Compound, Space group, Case, Theory, Remark, Result, measured
La2NiZn, Amm2, -1.5% biaxial strain in the (001) plane, HSE06, without LO-TO splitting, highest zone-center phonon frequency 185 cm⁻¹, -
TaCr2SiC4, P3m1, at 4.5 GPa, TPSS, -, net magnetic moment 0.4 μB per atom, -
ordered Ge3.5Si2.5C, R3m, -, HSE06, -, volume 19 Å³ per atom, -
Cu2MgSiS4, Pc, -, PBEsol, -, bulk modulus 82 GPa, -
Ti4B2PSe, P-6m2, -, HSE06, -, computed band gap 0.0 eV, -
MgAg2Al2, C2/m, +1.2% biaxial strain in the (001) plane, EAM (force field), doubtful: it relaxed to a cell whose proportions differ from the given one's by over 8%; without LO-TO splitting, highest zone-center phonon frequency 238 cm⁻¹, -
Ag2PbO2, C2/c, biaxially strained by +2.4% in the (010) plane, PBEsol, -, volume 17 Å³ per atom, unstrained Ag2PbO2 (C2/c): volume 17.34 Å³/atom (diffraction)
LaAuZn2Ge, I4mm, -, AM05, -, formation energy -0.6 eV per atom, -
Ag2Cu3Al2, C2/m, "-3% strain along [001], no Poisson relaxation", r²SCAN, -, mean distance to the nearest neighbour 2.513 Å; shortest distance from Al to its first shell of neighbours 2.502 Å; longest distance from Al to its first shell of neighbours 2.966 Å, -
V2Pd, P4/nmm, under 2 GPa pressure, optB86b-vdW, -, density of states within about 0.2 eV of the Fermi level 0.903 states/eV per atom, -
Rb2MnCl4Br2, I4/mmm, -, rSCAN, -, net magnetic moment 0.3 μB per atom, -
VMo, Pm-3m, -, r²SCAN, -, volume 14 Å³ per atom, -
rhombohedral Al4C3, R-3m, -1% uniaxial strain along [1-100], r²SCAN, without LO-TO splitting, highest zone-center phonon frequency 886 cm⁻¹, "unstrained Al4C3 (R-3m): highest zone-centre phonon 864.4 cm⁻¹ (powder, Raman)"
Zr4PdPt3Ge4, P-43m, -, PBEsol, doubtful, static dielectric constant 21, -
Nb7MoC4, P3m1, -, PBEsol, -, bulk modulus 238 GPa, -
W6MoRh, Cmmm, -, r2SCAN+SOC, -, formation energy 0.1 eV per atom, -